Calculated properties

AM05 gives antiperovskite Sc3InN in Pm-3m (+1.5% uniaxial strain along [001]) a density of states within about 0.2 eV of the Fermi level of 0.494 states/eV per atom.
DFT-r2SCAN gives orthorhombic VRe in Imma a density of states within about 0.2 eV of the Fermi level of 0.490 states/eV per atom and a mean Fermi velocity of 5.891 10⁵ m/s.
rev-vdW-DF2 predicts that trigonal HfTiSe2Te2 in P3m1 (at 1.5 GPa) has a density of states within about 0.2 eV of the Fermi level of 0.359 states/eV per atom.
DFT-HSE06 predicts that tetragonal Nb3Si2 in P4/mbm (-3% biaxial strain in the (110) plane) has a density of states within about 0.2 eV of the Fermi level of 0.468 states/eV per atom.
r2SCAN+SOC predicts that orthorhombic Y4Al5Zn in Amm2 has a density of states within about 0.2 eV of the Fermi level of 0.719 states/eV per atom.
DFT-r2SCAN predicts that Mo2Ni in I4/mcm (-1.6% biaxial strain in the (001) plane) has a density of states within about 0.2 eV of the Fermi level of 1.011 states/eV per atom, an energy relative to the unstrained cell of 10.28 meV/atom and a mean in-plane stress, positive in tension of -7.259 GPa.
DFT-PBEsol gives tetragonal AuZn2Ga in P4/mmm a density of states within about 0.2 eV of the Fermi level of 0.269 states/eV per atom and a mean Fermi velocity of 10.02 10⁵ m/s.
DFT-r2SCAN gives Ni8Zn in I4/mmm (+1% uniaxial strain along [110]) a density of states within about 0.2 eV of the Fermi level of 1.144 states/eV per atom, a spin polarisation near the Fermi level of -70.21 % and a largest spin moment on one atom of 0.617 μB.
LAK gives KCeRu2O6 in P4/mmm (remark: doubtful: the cells may be in different spin or electronic states, so their differences needn't come from the stated change) a density of states within about 0.2 eV of the Fermi level of 0.699 states/eV per atom.
DFT-PBEsol gives tetragonal LaY2Co2B2N3 in I4/mmm a density of states within about 0.2 eV of the Fermi level of 0.292 states/eV per atom.
DFT-r2SCAN predicts that hexagonal Mn3Sn in P63/mmc has a density of states within about 0.2 eV of the Fermi level of 0.792 states/eV per atom, a spin polarisation near the Fermi level of -53.59 % and a largest spin moment on one atom of 3.828 μB. In the lab, it shows an ordered moment of 3 μB (for Mn, by neutron diffraction).
BEEF-vdW predicts that orthorhombic Ti3Nb3Ge4 in Amm2 (+1% biaxial strain in the (001) plane) has a density of states within about 0.2 eV of the Fermi level of 0.426 states/eV per atom, an energy relative to the unstrained cell of 2.684 meV/atom and a mean in-plane stress, positive in tension of 2.669 GPa.
DFT-HSE06 predicts that orthorhombic NbMo2Ge2Si4 in Fmm2 has a density of states within about 0.2 eV of the Fermi level of 0.265 states/eV per atom.
vdW-DF2 predicts that tetragonal Sr3Zn in P4/mmm has a density of states within about 0.2 eV of the Fermi level of 0.976 states/eV per atom and a mean Fermi velocity of 3.200 10⁵ m/s.
DFT-HSE06 predicts that tetragonal CuGeBi2 in I-42d has a density of states within about 0.2 eV of the Fermi level of 0.403 states/eV per atom.
BEEF-vdW predicts that orthorhombic V3AlN in Cmcm (on the lattice of V3GaN) has a density of states within about 0.2 eV of the Fermi level of 0.835 states/eV per atom.
vdW-DF2 predicts that monoclinic Ni3Pd3InSn in Pm (+1% biaxial strain in the (010) plane) has a density of states within about 0.2 eV of the Fermi level of 0.683 states/eV per atom.
DFT-PBEsol gives tetragonal Fe3N2 in I4/mmm a density of states within about 0.2 eV of the Fermi level of 0.838 states/eV per atom, a spin polarisation near the Fermi level of -31.40 % and a largest spin moment on one atom of 2.127 μB.
DFT-r2SCAN gives U2TlSe6 in Immm (+3.6% biaxial strain in the (001) plane, other dimensions held) (remark: doubtful: this method may have relaxed the cell to another structure than the given one) a density of states within about 0.2 eV of the Fermi level of 0.588 states/eV per atom, a spin polarisation near the Fermi level of 86.59 %, a largest spin moment on one atom of 2.362 μB, an energy relative to the unstrained cell of 21.15 meV/atom and a mean in-plane stress, positive in tension of 1.185 GPa.
DFT-PBEsol predicts that Sc3CoPb3Ge2 in P-62m has a density of states within about 0.2 eV of the Fermi level of 0.830 states/eV per atom, a spin polarisation near the Fermi level of -0.25 % and a largest spin moment on one atom of 0.376 μB.
DFT-PBEsol predicts that rhombohedral Ti5VAlC3 in R3m (+1% uniaxial strain along [0001]) has a density of states within about 0.2 eV of the Fermi level of 0.604 states/eV per atom, a spin polarisation near the Fermi level of 15.71 % and a largest spin moment on one atom of 0.408 μB.
DFT-r2SCAN gives rhombohedral Nb2V3Mo in R-3m (-3% biaxial strain in the (0001) plane) (remark: doubtful: the average over energy may be far from the value at the Fermi level itself, and can even change the other way) a density of states within about 0.2 eV of the Fermi level of 0.642 states/eV per atom.
WC gives orthorhombic GeSiC in Ima2 (at 9 GPa) a density of states within about 0.2 eV of the Fermi level of 0.360 states/eV per atom.
DFT-PBEsol predicts that tetragonal Sr2Ag2CoO2Se2 in I4/mmm has a density of states within about 0.2 eV of the Fermi level of 0.469 states/eV per atom, a spin polarisation near the Fermi level of -85.05 % and a largest spin moment on one atom of 1.980 μB. Experimentally, Sr2Ag2CoO2Se2 (I4/mmm) has an ordered moment of 3.7 μB (for Co, 5 K, powder neutron diffraction).
DFT-HSE06 gives tetragonal Ir8Ni in I4/mmm (+0.75% uniaxial strain along [100]) a density of states within about 0.2 eV of the Fermi level of 0.853 states/eV per atom, an energy relative to the unstrained cell of 1.274 meV/atom and a uniaxial stress, positive in tension of 3.957 GPa.
MS1 gives tetragonal YFeB in P4/nmm (+2% biaxial strain in the (001) plane) (remark: doubtful: it relaxed to a cell whose proportions differ from the given one's by over 8%) a density of states within about 0.2 eV of the Fermi level of 0.524 states/eV per atom, a spin polarisation near the Fermi level of -12.02 %, a largest spin moment on one atom of 1.620 μB, an energy relative to the unstrained cell of 9.933 meV/atom and a mean in-plane stress, positive in tension of 4.899 GPa.
DFT (LDA) gives Rh3Ni in P63/mmc a density of states within about 0.2 eV of the Fermi level of 1.710 states/eV per atom, a spin polarisation near the Fermi level of -4.35 % and a largest spin moment on one atom of 0.792 μB.
DFT-PBEsol predicts that trigonal PdPtFeTe6 in P312 has a density of states within about 0.2 eV of the Fermi level of 0.616 states/eV per atom, a spin polarisation near the Fermi level of -20.75 % and a largest spin moment on one atom of 0.440 μB.
DFT-PBEsol predicts that hexagonal Lu3NiGa2In3 in P-62m has a density of states within about 0.2 eV of the Fermi level of 0.276 states/eV per atom.
SCAN+rVV10 gives hexagonal CrAl5 in P-62m a density of states within about 0.2 eV of the Fermi level of 0.572 states/eV per atom, a spin polarisation near the Fermi level of -43.17 % and a largest spin moment on one atom of 2.308 μB.
DFT-r2SCAN predicts that rhombohedral CaTcF6 in R-3 (-3% biaxial strain in the (0001) plane, other dimensions held) (remark: doubtful: the average over energy may be far from the value at the Fermi level itself, and can even change the other way) has a density of states within about 0.2 eV of the Fermi level of 1.978 states/eV per atom.
rVV10 predicts that trigonal VHf2Se6 in P-31m has a density of states within about 0.2 eV of the Fermi level of 0.537 states/eV per atom, a spin polarisation near the Fermi level of 78.73 %, a shear modulus (Hill average) of 21.16 GPa, a Young's modulus (Hill average) of 53.50 GPa, an elastic constant C11 of 100.8 GPa and an elastic constant C12 of 24.62 GPa.